Q: What does r²SCAN give for W3Mo (space group Ama2)?
A: The volume is 16.1 A^3/atom.

Measurements on ZnMoO4 (P-1) find a volume of 14.27 Å³/atom (diffraction).
Task: estimate the HSE result for ZnMoO4 (space group C2/c).
Answer: volume 11.7 A^3/atom

Task: estimate the HSE result for GePb<sub>2</sub>Se<sub>2</sub>Te (space group P3m1, No. 156).
Answer: mass per unit volume 7.378 g/cm³, nearest-neighbor distance averaged over all atoms 2.925 Å, unit-cell edge length a 4.292 Å, c-axis length 10.90 Å and ⟨d⟩ from the Ge site to its 6 NNs 2.967 Å

Q: What does HSE give for RuCuIn (space group P4/nmm)?
A: The D(E) averaged from about 0.2 eV below to about 0.2 eV above E<sub>F</sub> is 0.418 states/eV per atom.

Q: What does TPSSh give for Mg4S2SeTe (space group Cm)?
A: The calculated minimum vertical band gap is 2.860 eV.

Q: What does DFT-LDA give for NaH2N (space group P-421m) (-1.5% biaxial strain in the (001) plane, other dimensions held)?
A: The strain energy per atom is 1.439 meV atom⁻¹ and the average in-plane stress (tensile positive) is -1.423 GPa.

Task: estimate the MS-B86bl result for Cs2ZnCl5 (space group P4/mmm).
Answer: enthalpy of formation -1.27 eV atom⁻¹

Task: estimate the mBJ result for cadmium tin sulfide (Cd<sub>2</sub>SnS<sub>3</sub>) (space group P-3m1, No. 164) (constrained to the Pb<sub>2</sub>SnS<sub>3</sub> lattice).
Answer: hole eff. mass (directional harmonic avg.) 0.757 m_0

Task: estimate the PET-OMat-S (machine-learned potential) result for intermetallic Ba<sub>2</sub>Rh (space group P6<sub>3</sub>mc, No. 186).
Answer: enthalpy of formation -0.12 eV atom⁻¹

Task: estimate the BEEF-vdW result for intermetallic Zr<sub>6</sub>Ta<sub>3</sub>IrRh<sub>2</sub> (space group Cmmm, No. 65).
Answer: volume 19.2 A^3/atom

Task: estimate the r²SCAN result for Zn5S4Te (space group R3m).
Answer: average electron effective mass 0.18 m_0

Q: What does MACE-MPA-0+D3(BJ) (machine-learned potential) give for InS<sub>3</sub>Sb (space group Cmc2<sub>1</sub>, No. 36) (constrained to the InAsS<sub>3</sub> lattice)?
A: The lowest zone-center optical phonon frequency (negative if imaginary) is 34.32 cm^-1.